First-principles data

Br1 H1 Lu1 (R-3m) by DFT-PBE -> average volume per atom 21.1 Å³/atom
KCdGaS3 (potassium cadmium gallium sulfide) (P222_1) by DFT-r2SCAN -> enthalpy of formation -0.89 eV per atom
Ni3 O8 Se1 (R-3m) by r2SCAN+rVV10 -> average volume per atom 10.2 Å³/atom
Cr2NiPt (I4/mmm) by DFT-PBE -> theoretical Eg 0.00 eV
LiZrCo4 (F-43m) by DFT-PBE -> enthalpy of formation -0.16 eV per atom
I2 P4 S3 (R3m) by r2SCAN+D4 -> net spin moment 0.00 μ_B/atom
Ti2NbAl intermetallic (Fm-3m) by DFT-PBE -> net spin moment 0.00 μ_B/atom
CsRuO3 (Pbcm) by DFT-r2SCAN -> volumetric mass density 4.74 g/cm3, formation energy ΔEcp relative to the most competing phases 210 meV/atom, cohesive energy of the solid 4.30 eV per atom
LiAgTe (lithium silver telluride) (F-43m) by DFT-r2SCAN -> net spin moment 0.00 μ_B/atom
RbAu5 intermetallic (P6/mmm) by DFT-r2SCAN -> average volume per atom 22.0 Å³/atom; vs lab value: volume = 21.29 Å³/atom (diffraction)
B2 Ba2 S6 Sn1 (P-3) by DFT-r2SCAN -> net spin moment 0.00 μ_B/atom
HgSe (mercury selenide) (I4) by DFT-r2SCAN -> enthalpy of formation -0.18 eV per atom; vs lab value: HgSe (F-43m): formation enthalpy = -10.35 kcal/mol, or -0.2244 eV/atom (298 K)